Computed values

compound	space group	system	theory	remark	result	measured
YAlV₂O₈	I-4	-	r2SCAN	-	hole mass (harmonic mean over directions) 1.738 m_e	-
Sc₂InAl₂N₅	I4mm	-	LDA	doubtful: it includes the strain energy of another functional's geometry	formation energy -1.4 eV/atom	-
aluminum antimonide	P4₂/mnm	-	r2SCAN	-	volume 31 Å³/atom	AlSb (F-43m): volume = 28.86 Å³/atom (diffraction)
zinc-blende cadmium telluride	-	(111) in-plane biaxial strain of -2%	vdW-DF2	-	energy relative to the unstrained cell 5.936 meV/atom; mean in-plane stress, positive in tension -1.151 GPa	-